Calculated properties

Bi2Sb2STe5 [P2/m] | rVV10 (remark: without LO-TO splitting) | maximum zone-center phonon frequency (no LO-TO splitting) 153 cm⁻¹
tetragonal Hf3S [I-4] | optPBE-vdW | D(E) averaged from about 0.4 eV below to about 0.4 eV above EF 0.697 states/eV per atom
Pd3Au2In3 [P63/mcm], Ag substituting for Au, 1 in 8 | DFT-r2SCAN | substitution energy E_sub 0.05 eV
V5Se2S2 [C2/m], neutral V-on-Se antisite, 27-atom cell, from the pure elements | DFT-HSE06 (remark: doubtful: it includes the strain energy of another functional's geometry) | ΔEf 3.21 eV
hexagonal Sc6RuGa2 [P-62m], (10-10) face, 13.2 Å slab | HSE12 | theoretical energy gap 0.00 eV
tetragonal Ti5Se4 [I4/m], (110) face, 20.3 Å slab | OFR2 (remark: doubtful: it includes the strain energy of another functional's geometry) | γ_surf 0.61 J m⁻²
monoclinic Fe10CoPd [C2/m] | HSE12s | atomic volume 13.8 Å^3/atom
tetragonal LaIr2Ge2 [P4/nmm], (100) face, 8.5 Å slab | optB88-vdW | D(E) averaged from about 0.2 eV below to about 0.2 eV above EF 0.502 states/eV per atom
orthorhombic NbWMo2 [Immm], (100) face, 9.5 Å slab | HISS | theoretical energy gap 0.00 eV
tetragonal TiRhCu2 [I4/mmm], point defect Hf_{Ti}, on 1 of 9 sublattice sites | DFT-r2SCAN | substitution energy E_sub -0.25 eV
NdNiSb2 [P4/nmm] | PBEsol+U | D(E) averaged from about 0.2 eV below to about 0.2 eV above EF 1.275 states/eV per atom | spin polarization around the Fermi energy 57.35 % | maximum site-projected spin moment 3.581 μB
wurtzite ZnSe, point defect C_{Zn}, on 1 of 18 sublattice sites | DFT-r2SCAN | substitution energy E_sub 6.57 eV
Ag4Cu2Ni3 [Cm] | DFT-r2SCAN | enthalpy of formation 0.15 eV/atom
trigonal Y3Au2Ag3 [P31m], point defect C_{i}^{0}, 24-atom simulation cell, with respect to the elemental phases | WC (remark: doubtful: it includes the strain energy of another functional's geometry) | ΔEf 1.68 eV
trigonal Ag2Cu [P3m1] | r²SCAN+D3(BJ)-ATM+SOC | D(E) averaged from about 0.4 eV below to about 0.4 eV above EF 0.261 states/eV per atom
24R-SiC, point defect Ga_{Si} (site 3 of 8), doped with 12.5% gallium | DFT-HSE06 (remark: doubtful) | theoretical largest energy gap near the Fermi level 1.251 eV | total magnetic moment per cell 0.000 μB | maximum site-projected spin moment 0.000 μB [measured: undoped SiC (24-layer polytype, R3m): band gap 2.73 eV (optical)]